| Crystal | Space group | System | Method | Formation energy [eV/atom] | experiment |
|---|---|---|---|---|---|
| KBaRhH₆ | F4̄3m, No. 216 | - | r²SCAN | -0.58 | - |
| Pr₃Ga₅O₁₂ garnet | - | - | r²SCAN | -2.72 | - |
| AlN | - | no spin | r²SCAN | -1.63 | AlN (P63mc): formation enthalpy -318 kJ/mol (298 K, Kubaschewski thermochemical tables) |
| rock-salt UN | - | - | GGA-PBEsol | -1.34 | formation enthalpy -70.6 kcal/mol (298 K) |
| Ni2ZrGe | P21/c | - | r²SCAN | -0.60 | - |
| Na2HgO2 | I4/mmm | - | HSE | -1.06 | - |
| Cu16Fe8Si7AsSe32 | C2 | - | r²SCAN | -0.35 | - |
| CuAg | P4/nmm, No. 129 | - | r²SCAN | 0.04 | - |
| cubic Li₃Bi | - | - | r2SCAN+rVV10 | -0.62 | formation enthalpy -230 kJ/mol (298 K, thermochemical tables) |
| Sr₁₄Sn₃As₁₂ | R3, No. 146 | - | r2SCAN+rVV10 | -1.24 | - |
| Cs₂Hg₆S₇ | P4₂nm, No. 102 | - | r2SCAN+rVV10 | -0.54 | - |
| HeLa16 | P3m1 | no spin | r²SCAN | 0.07 | - |
| BiAl₇Ge₈O₂₈ | P1, No. 1 | - | HSE | -2.21 | - |
| ZrTaSi | Pnma, No. 62 | - | GGA-PBEsol | -0.78 | - |
| La₂Mg₅Ag₃ | Cmc2₁, No. 36 | - | r2SCAN+rVV10 | -0.18 | - |
| YVO₄ | Cmcm, No. 63 | - | r²SCAN | -3.20 | - |
| BiAu3(NO2)4(NO3)16 | P-1 | - | HSE06+D3 | -0.18 | - |
| monoclinic ZrMo₂O₈ | C2/c, No. 15 | - | r2SCANh | -2.52 | - |
| NdRh₂Ge₂ | I4/mmm, No. 139 | - | r²SCAN | -0.97 | - |
| CrP₂Se₆ | R3, No. 146 | - | r2SCAN+rVV10 | -0.28 | - |
| Sr₄Cu₂O₇ | P2₁/c, No. 14 | - | r2SCAN+rVV10 | -2.26 | - |
| 1T-PtS₂ | P3̄m1, No. 164 | - | r2SCAN+rVV10 | -0.44 | formation enthalpy -108.8 kJ/mol |
| GeSiTe₃ | C2/c, No. 15 | - | r2SCAN+rVV10 | -0.03 | - |
| Pt₅Cu₂ | C2/c, No. 15 | - | r²SCAN | -0.07 | - |